DFT results

| Compound | Symmetry | Method | Average volume per atom [Å^3/atom] | measured |
|---|---|---|---|---|
| In11Ga12Ge2P23 | P3m1 | DFT-HSE06 | 22.9 | - |
| CuGaCl4 | P-42c | r2SCAN+rVV10 | 23.6 | volume = 24.90 Å³/atom (288 K, diffraction) |